When Co₂Cu [P3̄m1] is calculated with PET-OMat-S (machine-learned potential), the mean atomic volume is 11.2 A^3/atom.
When MgCr₂O₄ [Cmc2₁] is calculated with GGA-PBE, the mean atomic volume is 9.6 A^3/atom. Measurements on MgCr2O4 (Fd-3m) find a volume of 10.32 Å³/atom (293 K, diffraction).
We ran PET-OMat-S (machine-learned potential) on Sn5S2SeTe2 [I4mm] and found that its mean atomic volume is 29.5 A^3/atom.
We ran CHGNet 0.3.0+D3(BJ) (machine-learned potential) on rhombohedral BaTiO3 [R3m] and found that its mean atomic volume is 13.1 A^3/atom. In experiments on BaTiO3 (R3m), the volume is 12.84 Å³/atom (diffraction).
When B2 RuAl is calculated with GGA-PBEsol, the mean atomic volume is 13.2 A^3/atom. Experiment gives it a volume of 13.39 Å³/atom (diffraction).
When AlTaO₄ [R3̄m] is calculated with CHGNet 0.3.0 (machine-learned potential), the mean atomic volume is 9.6 A^3/atom. As measured, AlTaO4 (C2/m) has a volume of 11.73 Å³/atom (diffraction).
We ran GGA-PBE on TiW₃ [P2/m] and found that its mean atomic volume is 16.0 A^3/atom.
When Sr₂TiMoO₆ [I4/m] (uniaxial strain ε = -4.5% along [100]) is calculated with GGA-PBE, the mean atomic volume is 12.3 A^3/atom.
We ran PET-OMat-S (machine-learned potential) on TaNbO5 [P21/m] (-2.4% uniaxial strain along [010]) and found that its mean atomic volume is 14.3 A^3/atom.
We ran r²SCAN on MoRu3 [P-6m2] and found that its mean atomic volume is 14.0 A^3/atom.
We ran SevenNet-0 (machine-learned potential) on CoPtNi₂Si₄ [Pm] (+1.2% (001) biaxial strain) and found that its mean atomic volume is 12.9 A^3/atom.
When Sn₂SbI [P3m1] is calculated with PBEsol+D3(BJ), the mean atomic volume is 35.8 A^3/atom.
When Nb2WMoS8 [P-6m2] (-0.5% uniaxial strain along [11-20]) is calculated with rev-vdW-DF2, the mean atomic volume is 18.5 A^3/atom.
When fcc Rh is calculated with r²SCAN, the mean atomic volume is 13.8 A^3/atom. Measurements on it find a volume of 13.75 Å³/atom (diffraction).
When Fe₃CoPt₃Ni₅ [Pmm2] is calculated with optB86b-vdW, the mean atomic volume is 12.2 A^3/atom.
When wurtzite GaP is calculated with PET-OMat-S (machine-learned potential), the mean atomic volume is 20.9 A^3/atom. Measurements on GaP (F-43m) find a volume of 20.24 Å³/atom (diffraction).
We ran PET-MAD-S 1.6 (machine-learned potential) on Na₃V₆N₁₁ [P4bm] (+2.4% (100) biaxial strain) and found that its mean atomic volume is 14.6 A^3/atom.
We ran GGA-PBEsol on BaSr₂Sn₃O₉ [P4/mmm] and found that its mean atomic volume is 13.6 A^3/atom.
We ran GGA-PBEsol on FeB-type MnB [Pnma] (at a pressure of 4.5 GPa) and found that its mean atomic volume is 8.0 A^3/atom. In experiments on MnB (Pnma) at ambient pressure, the volume is 8.59 Å³/atom (300 K, diffraction).
When ordered InP₀.₆As₀.₂Sb₀.₂ [R3m] is calculated with GFN1-xTB (tight binding), the mean atomic volume is 28.2 A^3/atom.
When Be [P6₃/mmc] is calculated with GGA-PBEsol, the mean atomic volume is 7.9 A^3/atom. Experiment gives Be (P63/mmc) a volume of 8.11 Å³/atom (diffraction).
When NbW3S8 [Pmm2] is calculated with PBE+D3(BJ), the mean atomic volume is 17.7 A^3/atom.
When WSSe [P-3m1] is calculated with DFT-LDA, the mean atomic volume is 18.3 A^3/atom.
When ScAuP [P6̄2m] is calculated with PET-OMat-S (machine-learned potential), the mean atomic volume is 17.4 A^3/atom.
When In₂NP [P3m1] (+0.8% (101̄0) biaxial strain) is calculated with r²SCAN, the mean atomic volume is 20.6 A^3/atom.
When β-CuI [P6₃mc] is calculated with MACE-MPA-0+D3(BJ) (machine-learned potential), the mean atomic volume is 26.6 A^3/atom. When it is measured, the volume is 28.51 Å³/atom (diffraction).
We ran GGA-PBE on NbAlN₂ [P3̄m1] (+1.2% (0001) biaxial strain) and found that its mean atomic volume is 10.0 A^3/atom.
When Ba2FeMoO6 [P4/mmm] (P4/mmm order with 67% unlike pairs) is calculated with GGA-PBEsol, the mean atomic volume is 13.0 A^3/atom. Experimentally, Ba2FeMoO6 (Fm-3m) has a volume of 13.13 Å³/atom (diffraction).
When AgAuMn₂As₂ [P4̄m2] is calculated with SevenNet-l3i5 (machine-learned potential), the mean atomic volume is 17.6 A^3/atom.
When Ti₂Ag [I4/mmm] (at a pressure of 1.5 GPa) is calculated with DFT-LDA, the mean atomic volume is 15.9 A^3/atom.
When hcp Cu [P6₃/mmc] (at a pressure of 9 GPa) is calculated with GGA-PBE, the mean atomic volume is 11.3 A^3/atom. In the lab, Cu (Fm-3m) at ambient pressure shows a volume of 11.81 Å³/atom (diffraction).
When ordered Hf₁.₅Ti₀.₅N [Amm2] (uniaxial strain ε = +1.2% along [001]) is calculated with GGA-PBEsol, the mean atomic volume is 14.4 A^3/atom.